Computed values

Formula & Symmetry & Case & Method & Remark & Result & experimental value \\
\hline
ZnCu$_{3}$Lu$_{4}$O$_{12}$ & Pm & - & r²SCAN & the magnetic order is undecided & largest atom-resolved magnetic moment 0.18 Bohr magnetons; net magnetization 0.05 T; absolute DOS spin polarization at E$_{F}$ 3 %; magnetic energy difference ΔE = E$_{other}$ − E$_{FM}$ (lowest-energy other order) 0.0 meV per magnetic atom & - \\
ScMn6Al2Ge4 & P6/mmm & - & r²SCAN & - & volume 14.9 A^3/atom & - \\
ZnCo$_{3}$H & P4/mmm & - & GGA-PBEsol & - & largest atom-resolved magnetic moment 1.32 Bohr magnetons; net magnetization 0.00 T; absolute DOS spin polarization at E$_{F}$ 0.0 %; magnetic energy difference ΔE = E$_{other}$ − E$_{FM}$ (lowest-energy other order) -4 meV per magnetic atom & - \\
InCoMn$_{2}$ & Imm2 & - & r²SCAN & - & largest atom-resolved magnetic moment 3.81 Bohr magnetons; net magnetization 0.00 T; absolute DOS spin polarization at E$_{F}$ 0.0 %; magnetic energy difference ΔE = E$_{other}$ − E$_{FM}$ (lowest-energy other order) -73 meV per magnetic atom & InCoMn2 (F-43m): saturation moment per atom = 0.475 μB (polycrystal, 5 K, SQUID) \\
Ti$_{2}$ZrScN$_{5}$ & Cm & - & GGA-PBEsol & - & D$_{calc}$ 4.88 g/cm^3 & - \\
HfB4 & P4/mbm & - & GGA-PBE & - & D$_{calc}$ 7.94 g/cm^3; energy above the convex hull of competing phases 330 meV per atom; cohesive energy (E$_{coh}$) 6.56 eV/atom; DOS at the Fermi level 0.19 per eV per atom & - \\
SnRu$_{4}$Zr$_{3}$Te$_{2}$ & P3m1 & - & r²SCAN & - & modulus of rigidity 78 GPa; Young's modulus of elasticity 201 GPa & - \\
Er$_{4}$Ba$_{3}$O$_{9}$ & P3 & - & r²SCAN & - & D$_{calc}$ 7.50 g/cm^3; energy above the convex hull of competing phases 102 meV per atom & - \\
Ac$_{2}$ScCoO$_{6}$ & Fm$\bar{3}$m & - & r²SCAN+U & - & volume 12.4 A^3/atom & - \\
FeCrO3 & R-3 & - & r²SCAN & - & D$_{calc}$ 5.26 g/cm^3; energy above the convex hull of competing phases 10 meV per atom; cohesive energy (E$_{coh}$) 5.39 eV/atom & FeCrO3 (R-3c): density = 5 g/cm³ \\
MoB3P5 & P3m1 & compare: mixture & RPBE against the same mixture & - & RPBE formation energy with respect to the mixture of competing phases 38 meV per atom & - \\
CaHfS2 & P63/mmc & - & r²SCAN & - & D$_{calc}$ 6.02 g/cm^3; energy above the convex hull of competing phases 226 meV per atom; cohesive energy (E$_{coh}$) 5.44 eV/atom; DOS at the Fermi level 0.18 per eV per atom & - \\